{"compound": "RbTlRuBr6", "space_group": "P312, no. 149", "method": "r2SCAN+rVV10", "calculated lowest direct energy gap with spin–orbit effects [eV]": 0.73}
{"compound": "BiP3O9 (bismuth metaphosphate)", "space_group": "P2_1/c, no. 14", "method": "r²SCAN", "calculated lowest direct energy gap with spin–orbit effects [eV]": 4.28}
{"compound": "TlIn3Br8", "space_group": "C2/m, no. 12", "method": "r2SCAN+rVV10", "calculated lowest direct energy gap with spin–orbit effects [eV]": 2.73}
{"compound": "LiAgHgCl4", "space_group": "Imma, no. 74", "method": "r²SCAN", "calculated lowest direct energy gap with spin–orbit effects [eV]": 1.44}
{"compound": "CaGa2Te4", "space_group": "I-4", "method": "r2SCAN+rVV10", "calculated lowest direct energy gap with spin–orbit effects [eV]": 1.83}
{"compound": "Na4YbSi2Te6", "space_group": "C2, no. 5", "method": "r2SCAN+rVV10", "calculated lowest direct energy gap with spin–orbit effects [eV]": 0.19}
{"compound": "Li2PdTeO6", "space_group": "Pnn2, no. 34", "method": "r²SCAN", "calculated lowest direct energy gap with spin–orbit effects [eV]": 1.84}
{"compound": "PbThI6", "space_group": "P-31c", "method": "r2SCAN+rVV10", "calculated lowest direct energy gap with spin–orbit effects [eV]": 2.21}
{"compound": "Ca2ZnSbAs", "space_group": "P2_1/m, no. 11", "method": "r2SCAN+rVV10", "calculated lowest direct energy gap with spin–orbit effects [eV]": 0.93}
{"compound": "K2PtI6", "space_group": "P4/mnc", "method": "r2SCAN+rVV10", "calculated lowest direct energy gap with spin–orbit effects [eV]": 0.73, "experimental value": "band gap 1.36 eV (powder)"}
{"compound": "CsBeGaI4", "space_group": "P2_1/m, no. 11", "method": "r2SCAN+rVV10", "calculated lowest direct energy gap with spin–orbit effects [eV]": 3.14}
{"compound": "Cs2PdTeS", "space_group": "Imm2", "method": "r2SCAN+rVV10", "calculated lowest direct energy gap with spin–orbit effects [eV]": 1.53}
{"compound": "KTaP2O6(P2O7)", "space_group": "P2_12_12_1, no. 19", "method": "r²SCAN", "calculated lowest direct energy gap with spin–orbit effects [eV]": 4.21}
{"compound": "RbTl2NbO4", "space_group": "Pmn2_1, no. 31", "method": "r2SCAN+rVV10", "calculated lowest direct energy gap with spin–orbit effects [eV]": 2.30}
{"compound": "Ga4SnSb2Te", "space_group": "I-42m, no. 121", "method": "r2SCAN+rVV10", "calculated lowest direct energy gap with spin–orbit effects [eV]": 0.26}
{"compound": "Ac2Te2S", "space_group": "Cmc2_1, no. 36", "method": "r2SCAN+rVV10", "calculated lowest direct energy gap with spin–orbit effects [eV]": 1.66}